Simulation summary

DFT-r2SCAN gives LaMg2GaO5 [P-1, #2] a volume of 11.3 Å³ per atom.
DFT-r2SCAN gives Zn2ZrGeN4 [Pmn21, #31] a volume of 12.4 Å³ per atom.
DFT-r2SCAN gives Cr2Cu5Ga3 [P21/m, #11] a volume of 13.0 Å³ per atom.
DFT-r2SCAN gives ZrSi3 [Cmcm, #63] a volume of 16.6 Å³ per atom.
DFT-r2SCAN gives CaNiN2 [Ibam, #72] a volume of 16.2 Å³ per atom.
DFT-r2SCAN predicts that SrCa2RuH8 [P-3m1] has a volume of 12.2 Å³ per atom.
DFT-r2SCAN predicts that TiNbAs [Pnma, #62] has a volume of 16.7 Å³ per atom.
r2SCAN+U+rVV10 predicts that Fe8O9(OH)6 [C2, #5] has a volume of 9.1 Å³ per atom.
r2SCAN+rVV10 predicts that Pt3GeSe5 [Pm, #6] has a volume of 20.0 Å³ per atom.
DFT-HSE06 predicts that CuMgNi2O4 [I4/mcm, #140] has a volume of 9.2 Å³ per atom.
DFT-r2SCAN predicts that Sr3La2As4 [Cmc21] has a volume of 32.9 Å³ per atom.
r2SCAN+rVV10 predicts that La2WO5(O2) [P212121, #19] has a volume of 12.7 Å³ per atom.
DFT-r2SCAN gives MnFeGe [P-3m1] a volume of 13.1 Å³ per atom.
DFT-r2SCAN predicts that V11Mn8Al5 [P4/mmm] has a volume of 13.8 Å³ per atom.
DFT-r2SCAN gives La3CuO5 [R3m] a volume of 17.4 Å³ per atom.
DFT-r2SCAN gives NbInAl2 [Pmma, #51] (ISPIN = 1) a volume of 19.1 Å³ per atom.
DFT-r2SCAN gives BaTi2PdAs4 [P-1, #2] a volume of 21.3 Å³ per atom.
DFT-r2SCAN predicts that Ni2NbSn [Cmcm, #63] (ISPIN = 1) has a volume of 15.3 Å³ per atom. When Ni2NbSn (Fm-3m) is measured, the volume is 14.74 Å³/atom (diffraction).
DFT-r2SCAN predicts that Rb3AuO [P63/mmc, #194] has a volume of 33.4 Å³ per atom. In the lab, Rb3AuO (Pm-3m) shows a volume of 33.29 Å³/atom (diffraction).
r2SCAN+rVV10 predicts that GeSbBr8 [C2] has a volume of 33.7 Å³ per atom.
r2SCAN+rVV10 gives AlRhS3 [R-3] a volume of 17.2 Å³ per atom.
DFT-r2SCAN predicts that SrScO2 [P21/m] has a volume of 20.0 Å³ per atom.
DFT-r2SCAN gives Sc2W [Fd-3m, #227] a volume of 21.0 Å³ per atom.
r2SCAN+rVV10 gives ordered BiSb1.5P1.5 [R3m, #160] a volume of 26.3 Å³ per atom.
r2SCAN+rVV10 predicts that Bi4As2S3 [P-3m1, #164] has a volume of 27.1 Å³ per atom.
DFT-r2SCAN predicts that spinel Ni3Se4 has a volume of 17.6 Å³ per atom. In the lab, Ni3Se4 (C2/m) shows a volume of 16.79 Å³/atom (diffraction).
DFT-r2SCAN predicts that Sn5C [Pc, #7] has a volume of 31.1 Å³ per atom.
DFT-r2SCAN gives FePtSi2 [Pmn21] a volume of 13.6 Å³ per atom.
DFT-r2SCAN predicts that ScGeNbO6 [Pnc2, #30] has a volume of 10.8 Å³ per atom.
r2SCAN+rVV10 gives FePdSb4 [P2/m, #10] a volume of 21.6 Å³ per atom.
DFT-r2SCAN predicts that BaTiSnO5 [R3m, #160] (ISPIN = 1) has a volume of 12.7 Å³ per atom.
DFT-r2SCAN predicts that NaSr8Ta3O15 [P63/m, #176] has a volume of 16.4 Å³ per atom.